First-principles data

Compound; Space group; Case; Functional; Remark; Result; experimental value
Na; Im-3m; -; rev-vdW-DF2; -; atomic volume 36.6 A^3/atom; volume 39.49 Å³/atom (293 K, diffraction)
Ta2WMo2; Fmmm; +1.5% biaxial strain in the (001) plane; EAM (force field); -; atomic volume 16.8 A^3/atom; -
AgAlSSe; Cc; -; PBE0@PBE; -; calculated Eg 3.38 eV; -
BiCsO2; R-3m; -; PBE0@PBE; -; calculated Eg 2.37 eV; -
Ge5N8Si; Cc; -2.4% biaxial strain in the (001) plane, other dimensions held; PBEsol; -; calculated Eg 3.22 eV; -
MoS2SnTe2; P3m1; -; LDA; -; N(E) within ~0.2 eV of EF 0.575 states/eV per atom; -
F7Mn2NaTl; Imm2; -; r2SCAN; -; largest single-site spin moment (m_max) 4.490 Bohr magnetons; -
Co3GeNb3Si2; P-6; -; rVV10; -; heat of formation -0.50 eV per atom; -
Al2Mo; I4_1/amd; at 6 GPa; PW91; doubtful: the average over energy may be far from the value at the Fermi level itself, and can even change the other way; N(E) within ~0.4 eV of EF 0.754 states/eV per atom; -
CoSe; P6_3/mmc; -; PBE; -; heat of formation -0.10 eV per atom; formation enthalpy -14.6 kcal/mol (298 K)
Bi3SbTe6; R3m; +1% biaxial strain in the (001) plane; LAK; -; calculated minimum direct band gap 0.384 eV; -
B5NP4; R3m; -; PBE; -; heat of formation -0.29 eV per atom; -
LaBiTi2O6; P4/mmm; -; LAK; -; calculated Eg 0.00 eV; -
Al3As3Mn6Zr; P-6m2; +4.5% biaxial strain in the (0001) plane, other dimensions held; SCAN; -; total magnetic moment per atom 1.08 Bohr magnetons per atom; -
Hf3TiN4; Cmmm; -; PBE; -; atomic volume 11.2 A^3/atom; -
AlAs2B4N3; Cm; at 1 GPa; GFN1-xTB (tight binding); doubtful: it relaxed to a cell whose proportions differ from the given one's by over 8%; atomic volume 11.9 A^3/atom; -
HfSe2; -; sheet, on the lattice of HfS2; HSEsol; -; calculated minimum direct band gap 2.095 eV; -
Bi3SbSe3Te3; Cm; +1% biaxial strain in the (001) plane; r2SCAN; -; "distance from selenium to the furthest atom in its first coordination sphere 3.196 Å; relative change in the (001) interplanar spacing -0.622 %"; -
AgCu2La2; P4/mbm; -; PBE+D3; -; bulk modulus B 58 GPa; -
Al2GaSb3; I-4m2; -1% uniaxial strain along [001]; MACE-MPA-0 (machine-learned potential); without LO-TO splitting; ω_max(Γ) 292 cm-1; -
GeSc4Te7; P-3m1; +1.6% biaxial strain in the (0001) plane, other dimensions held; LDA (VWN); -; calculated minimum direct band gap 0.963 eV; -
CuMnO2; P-1; +3% biaxial strain in the (001) plane; PBEsol; -; "distance from manganese to the furthest atom in its first coordination sphere 1.944 Å; relative change in the (001) interplanar spacing -1.657 %"; -
CoFe3Ni8; Pmmm; -; MEAM (force field); -; lowest zone-center optical phonon frequency (negative if imaginary) 104.0 cm-1; -
BiMg2Te2; P6_3/mmc; -; optB88-vdW; doubtful: it includes the strain energy of another functional's geometry; heat of formation -0.32 eV per atom; -
Ge3Pt4Si3; Pm; -; SevenNet-0 (machine-learned potential); -; bulk modulus B 107 GPa; -
CaO6Zn5; R3; -; r2SCAN; -; directionally averaged hole effective mass (harmonic mean) 0.759 mₑ; -
Mo2SSe3; P-3m1; -1.5% biaxial strain in the (0001) plane; PBE+D3(BJ); -; "directionally averaged hole effective mass (harmonic mean) 1.132 mₑ; strain-induced change in total energy 6.810 meV/atom; average in-plane normal stress (+ tensile, − compressive) -3.735 GPa"; -
NiSi6V2; Immm; -; optB88-vdW; -; N(E) within ~0.2 eV of EF 0.511 states/eV per atom; -
SiTi2; R-3m; -; rev-vdW-DF2; -; bulk modulus B 103 GPa; -
MoW; P4/mmm; -; PET-OMat-S (machine-learned potential); -; atomic volume 16.3 A^3/atom; -
Cu2GeSe3; Cm; -; PBE+D3(BJ); -; "N(E) within ~0.4 eV of EF 0.434 states/eV per atom; relative energy E_rel (reference: Imm2 ordering) 49.15 meV/atom"; -
STeZn2; P3m1; -; PET-MAD-S 1.6 (machine-learned potential); -; bulk modulus B 58 GPa; -